| Compound | Space group | Case | experimental value | Method | Remark | Result |
|---|---|---|---|---|---|---|
| rhombohedral ordered Ge$_{1.5}$Si$_{1.5}$N$_{4}$ | No. 146 | - | - | PET-OMat-S (machine-learned potential) | - | G$_{VRH}$ 122.3 GPa; Young's modulus E in the Hill approximation 308.9 GPa; elastic constant C$_{11}$ 405.4 GPa; elastic constant C$_{12}$ 133.4 GPa; elastic constant C$_{13}$ 108.2 GPa; elastic constant C$_{33}$ 440.6 GPa |
| tetragonal Al$_{5}$Ti$_{3}$ | No. 123 | - | - | PET-OMAD-S (machine-learned potential) | - | formation energy per atom -0.39 eV atom⁻¹ |
| rock-salt InN | Fm-3m | - | InN (F-43m): highest zone-centre phonon 457 cm⁻¹ (film, Raman scattering) | DFT-PBE | without LO-TO splitting | highest phonon wavenumber at q = 0 (without LO–TO splitting) 251 1/cm |
| rhombohedral graphite (carbon) | - | - | volume 8.74 Å³/atom (diffraction) | r²SCAN+rVV10 | - | volume 8.7 Å³ per atom |
| tetragonal AuCsI$_{3}$ | - | +2.4% biaxial (100) strain at constant perpendicular cell length | - | DFT-PBE | - | energy relative to the unstrained structure 2.516 meV/atom; mean biaxial stress (tension positive) 0.360 GPa |
| orthorhombic NiCoMn$_{2}$ | No. 47 | - | - | DFT-PBE | - | magnetic moment per atom 0.01 μB per atom |
| Rb2LiSbI6 | Fm-3m, cubic | - | - | DFT (r2SCAN) | - | conduction-band effective mass 0.36 m_e |
| monoclinic Pd$_{4}$SrBaSb$_{4}$ | No. 12 | - | - | DFT-PBE | - | formation energy per atom -0.77 eV atom⁻¹ |
| orthorhombic YInTeSe | No. 46 | - | - | SevenNet-l3i5 (machine-learned potential) | - | formation energy per atom -0.96 eV atom⁻¹ |
| orthorhombic WTa$_{3}$O$_{8}$ | No. 65 | - | - | DFT-PBEsol | - | formation energy per atom -2.47 eV atom⁻¹ |
| LiZnP | F-43m | +2.25% uniaxial strain along [110] | unstrained LiZnP (F-43m): volume 16.08 Å³/atom (diffraction) | SCAN | - | volume 15.6 Å³ per atom |
| BiFeO3 | P4mm | at 2 GPa | BiFeO3 (R3c) at ambient pressure: volume 12.40 Å³/atom (10 K, diffraction) | r²SCAN+rVV10 | - | volume 12.6 Å³ per atom |
| orthorhombic Ti$_{2}$ScKO$_{6}$ | No. 38 | - | - | MACE-MPA-0 (machine-learned potential) | - | volume 12.3 Å³ per atom |
| tetragonal Ga$_{2}$CuAgSe$_{4}$ | No. 82 | +1% (001) biaxial strain | - | DFT-PBEsol | doubtful: the gap is so narrow that the bands may be crossed or inverted | calculated band-gap energy 0.05 eV |
| tetragonal VTiO$_{4}$ | No. 119 | +2.4% (001) biaxial strain | - | DFT-PBE | - | lattice parameter a 3.862 Å; lattice parameter c 9.257 Å; ρ 3.916 g/cm³; average distance from each atom to its closest neighbor 1.946 Å; shortest O–X distance (X in the first shell) 1.931 Å; longest O bond length in the first coordination shell 1.994 Å |
| monoclinic SnSi$_{2}$O$_{6}$ | No. 5 | - | - | DFT (r2SCAN) | - | shortest Si–X distance (X in the first shell) 1.613 Å; longest Si bond length in the first coordination shell 1.630 Å |